Computed values

[PET-MAD-S 1.6 (machine-learned potential)] NbTa3S8, free-standing 2D crystal, biaxially strained in plane by +1%: lowest optical phonon frequency at Γ (imaginary shown as negative) = 80.43 1/cm
[SCAN] antifluorite K2Te: volume = 45.1 Å3/atom [observed: volume = 46.50 Å³/atom (diffraction)]
[PET-OMAD-S (machine-learned potential)] WTiRh3Al7 [P312]: compression modulus = 144 GPa
[r2SCAN] NbFePb2O6 [Fm-3m, no. 225]: net magnetization = 0.00 Bohr magnetons per atom
[PBE] BaBrI [F-43m, no. 216], cell parameters taken from BaClI: computed band-gap energy = 4.05 eV [observed: unstrained BaBrI (Pnma): optical gap = 5.3 eV (78 K)]
[LDA] NiCoPtSi6 [I4mm, no. 107]: DOS near E_F (about ±0.2 eV) = 0.169 states/eV per atom
[PBEsol] In2GaAs3 [P3m1]: volume = 26.4 Å3/atom
[PBEsol] GaAgPtCd [F-43m, no. 216], cell parameters taken from InPtAgGa: DOS near E_F (about ±0.2 eV) = 0.363 states/eV per atom, average Fermi velocity = 9.368 10⁵ m/s